compound; symmetry; system; method; remark; result; observed
Ir2Ni2SiGe3; Pm, #6; at 4 GPa; PBEsol; -; "largest Ge–ligand distance in the first coordination shell 2.798 Å; volume change -2.091 %"; -
Li3V2SbO6; C2/m, #12; -; PBE+U; -; magnetic moment per atom 0.33 μB per atom; -
2H-Au; -; +0.8% biaxial strain in the (11-20) plane; LDA; doubtful; DOS near E_F (about ±0.2 eV) 0.314 states/eV per atom; -
InPS4; I-4, #82; +1% uniaxial strain along [100]; HSE06@PBE; -; calculated smallest direct gap 3.466 eV; unstrained InPS4 (I-4): band gap 3.44 eV
tetragonal PbTiO3; P4mm; -1% biaxial strain in the (001) plane; r²SCAN; -; "min. optical phonon freq. at Γ (imag. as negative) 100.7 cm^-1; mean electronic dielectric constant ε_∞ 5.847; zero-frequency electronic refractive index (directional average) 2.418; optical birefringence (extraordinary minus ordinary) -0.052"; "unstrained PbTiO3 (P4mm): electronic permittivity 6.25; unstrained PbTiO3 (tetragonal, P4mm): refractive index 2.75 (at 589 nm)"
H2InFeSe4; Pm, #6; -; r²SCAN; doubtful: it includes the strain energy of another functional's geometry; E_form -0.11 eV atom⁻¹; -
ε-TaN; P-62m, #189; -; PBE; -; DOS near E_F (about ±0.2 eV) 0.095 states/eV per atom; -
In4TeSe2S; P3m1, #156; -; r2SCAN+rVV10; -; calculated smallest direct gap 0.691 eV; -
pyrite IrO2; -; +2% biaxial strain in the (111) plane; PW91; doubtful; DOS near E_F (about ±0.4 eV) 0.641 states/eV per atom; -
TaNbO5; C2/m, #12; at 1.5 GPa; PBEsol; -; V/N 13.7 A^3/atom; -
27R-SiC; R3m; +0.5% biaxial strain in the (0001) plane; PET-OMat-S (machine-learned potential); -; "ΔE vs. the undeformed cell 0.942 meV per atom; average in-plane stress (tensile positive) 2.836 GPa"; -
WSi2O6; C222, #21; -; LDA; doubtful: the gap is so narrow that the bands may be inverted; m_e* 1.25 m_e; -
CdPbSe2; P3m1, #156; -; PET-OMat-S (machine-learned potential); -; E_form -0.49 eV atom⁻¹; -
MnFeCo6; Fm-3m, #225; -; PBE; doubtful; "density ρ 8.691 g/cm3; mean NN distance 2.503 Å"; -
HfTaVN3; P3m1; on the lattice of HfTaNbN3; PBEsol; -; "mean NN distance 2.188 Å; mean distance between the vanadium site and the 6 closest atoms 2.159 Å"; -
ScY2N3; P-3m1, #164; -; MACE-MPA-0 (machine-learned potential); -; "elastic constant C44 132.7 GPa; Voigt-Reuss-Hill Poisson ratio ν_VRH 0.195; longitudinal wave velocity of the polycrystalline aggregate 8.104 km s⁻¹; v_t (polycrystal) 4.991 km s⁻¹; Debye temperature from elastic constants 685.0 K"; -